r²SCAN gives KSrIrH6 (space group F-43m) a V/N of 12.9 Å^3/atom. r²SCAN gives the nickel indium antimonide Ni2InSb (space group #51) a V/N of 17.1 Å^3/atom. r²SCAN gives the magnesium zirconium sulfide Mg2Zr3S6 (space group #12) a V/N of 19.2 Å^3/atom. HSE predicts that the scandium carbide Sc4C3 (space group #220) has a V/N of 13.3 Å^3/atom. GGA-PBEsol predicts that the Sc-Tl compound Sc5Tl3 (space group #193) has a V/N of 23.2 Å^3/atom. r²SCAN gives the Y-Pt compound Y5Pt2 (space group #15) a V/N of 27.3 Å^3/atom. GGA-PBEsol gives GeK2O3 (space group #36) a V/N of 18.0 Å^3/atom. r²SCAN+rVV10 gives ZrTe3 (space group P21/m) a V/N of 29.5 Å^3/atom. As measured, it has a volume of 28.95 Å³/atom (293 K, diffraction). r²SCAN+rVV10 gives CaGeP2S6 (space group #14) a V/N of 21.6 Å^3/atom. r²SCAN+rVV10 gives AlGeI4Br2 (space group I-42m) a V/N of 58.7 Å^3/atom. r²SCAN predicts that BaBe2B2N4 (space group Amm2) has a V/N of 13.9 Å^3/atom. r²SCAN predicts that the sodium barium nitride NaBa3N (space group #221) has a V/N of 38.3 Å^3/atom.